Calculated properties

Calculations on monoclinic Ca4As2ClBr (P2/m) with HSE06 yield a computed band gap E_g of 2.19 eV.
Calculations on triclinic CdAl2SeTe3 (P1) with DD-r2SCANH yield a computed band gap E_g of 2.90 eV.
Calculations on tetragonal Be4CdTe5 (I-4m2) with TPSS yield a computed band gap E_g of 1.91 eV.
With r²SCAN, we obtain for tetragonal MgZnO2 (P-4m2) (+2% biaxial strain in the (001) plane) a computed band gap E_g of 2.27 eV. In experiments on Mg0.5Zn0.5O (alloy), the band gap is 4.5 eV (film).
Calculations on 1T-platinum disulphide (P-3m1) (+1.12% shear strain between [1-100] and [0001]) with GFN1-xTB (tight binding) (remark: doubtful: it relaxed to a cell whose proportions differ from the given one's by over 8%) yield a computed band gap E_g of 0.00 eV. As measured, unstrained PtS2 (P-3m1) has a band gap of 0.7 eV (powder, quoted from Hulliger).
Calculations on monoclinic RhTeS2 (C2/m) (+2.4% biaxial strain in the (001) plane, other dimensions held) with HSE06 yield a computed band gap E_g of 0.00 eV.
Calculations on rhombohedral LiIn2NbO6 (R3) with DD-r2SCANH yield a computed band gap E_g of 5.45 eV.
With r2SCAN+D3(BJ), we obtain for Al2S2ClBr (Cm) (+2.4% biaxial strain in the (010) plane, other dimensions held) a computed band gap E_g of 3.84 eV.
Calculations on rhombohedral CuHfAs2 (R-3m) with BEEF-vdW yield a computed band gap E_g of 0.00 eV.
With HSE06, we obtain for monoclinic Sn4S2SeTe (C2/m) a computed band gap E_g of 0.00 eV.
With HSEsol, we obtain for tetragonal In2Si (I4/mcm) (on the lattice of In2Al) a computed band gap E_g of 0.00 eV.
With r2SCANh, we obtain for monoclinic Ca5MgSSe5 (Cm) a computed band gap E_g of 3.27 eV.
With r2SCAN-L, we obtain for trigonal Pb2GeSn (P3m1) a computed band gap E_g of 0.00 eV.
Calculations on rhombohedral V4Nb (R-3m) (at 12 GPa) with HSE06 yield a computed band gap E_g of 0.00 eV.
Calculations on tetragonal BaCdGa2Al (I-4m2) with HSE06 yield a computed band gap E_g of 0.00 eV.
Calculations on rhombohedral NiCoO2 (R-3m) (+3.6% biaxial strain in the (0001) plane) with HISS yield a computed band gap E_g of 0.00 eV.
Calculations on rhombohedral NaBiSeTe (R3m) with revPBE0 yield a computed band gap E_g of 2.41 eV.
Calculations on tetragonal Bi2O2Se (bismuth oxyselenide) (I4/mmm) (+3% biaxial strain in the (100) plane, other dimensions held) with PBEsol yield a computed band gap E_g of 0.15 eV.
Calculations on orthorhombic Rb2PdS2 (Immm) (+1% uniaxial strain along [100]) with rMGGAC yield a computed band gap E_g of 1.59 eV.
Calculations on rhombohedral Te2Se (R3m) (-3% biaxial strain in the (0001) plane) with r2SCAN0 yield a computed band gap E_g of 1.33 eV.
With GW (G0W0@r2SCAN), we obtain for rhombohedral MgZrN2 (R-3m) (+2% biaxial strain in the (0001) plane, other dimensions held) a computed band gap E_g of 1.93 eV.
Calculations on rock-salt cadmium monosulfide (-0.5% uniaxial strain along [110]) with GW (G0W0@r2SCAN) yield a computed band gap E_g of 1.21 eV. Measurements on unstrained CdS (wurtzite, P63mc) find a band gap of 2.42 eV (at Γ).
Calculations on CoSnCl5F (P1) with PBEsol+U yield a computed band gap E_g of 2.00 eV.
Calculations on orthorhombic Mg2ZnO3 (Pmmm) with PBEsol yield a computed band gap E_g of 2.33 eV.
Calculations on Y2In2AlN5 (R-3m) with PBEsol yield a computed band gap E_g of 1.37 eV.
With LDA, we obtain for orthorhombic RbLiI2 (Cmcm) a computed band gap E_g of 3.77 eV.
Calculations on trigonal SrAl2C2 (P-3m1) (+0.5% biaxial strain in the (0001) plane) with LDA yield a computed band gap E_g of 0.39 eV.
With LAK, we obtain for B5N4P (I-4) a computed band gap E_g of 3.92 eV.
Calculations on orthorhombic ZnSiP2 (zinc silicon diphosphide) (Pna21) with r²SCAN yield a computed band gap E_g of 1.75 eV. Experiment gives ZnSiP2 (chalcopyrite, I-42d) a band gap of 2.07 eV.
With SCAN, we obtain for tetragonal Y2Ti2GeSi (P4mm) a computed band gap E_g of 0.00 eV.
With GW (G0W0@PBEsol), we obtain for rhombohedral Cs3Li3Bi2 (R-3m) a computed band gap E_g of 1.41 eV.
Calculations on rhombohedral H4SnNI3 (R3) (on the lattice of H4SnNBr3) with sX-LDA yield a computed band gap E_g of 0.00 eV.